Crystal, Symmetry, Case, experiment, Theory, Calculated energy band gap [eV]
trigonal Ga3InPAs3, P3m1, -, -, DFT-LDA, 0.00
triclinic C4H6N2Se4, P-1, at 1 GPa, -, LC-ωPBE, 5.68
monoclinic Pt2SnTiS8, C2/m, -, -, SCAN, 0.62
orthorhombic Ag2AsOF5, Imm2, +1% biaxial strain in the (001) plane, -, DD-RSH-CAM, 6.51
monoclinic Ga4In3SbAs6, Cm, -2% biaxial strain in the (001) plane, -, r2SCAN meta-GGA, 0.00
tetragonal PtCoY2, P4/mmm, on the lattice of Y2CoNi, -, rSCAN, 0.00
CaO2, I4/mmm, -, -, WC, 2.92
tetragonal CuRu2Hf, P4/mmm, -, -, HSE06 hybrid DFT, 0.00
tetragonal AuCs5O2Te, P4/mmm, "+1.5% uniaxial strain along [001], other dimensions held", -, HSE06 hybrid DFT, 2.16
enargite-type copper selenophosphate, -, "-3% biaxial strain in the (001) plane, other dimensions held", "unstrained Cu3PSe4 (Pmn21): band gap = 1.4 eV (powder, 295 K, diffuse reflectance)", HSE06 hybrid DFT, 1.23
MoPt3, I4/mmm, -, -, AM05, 0.00
tetragonal GaNiZr4, P4/mcc, at 9 GPa, -, DFT (PBEsol), 0.00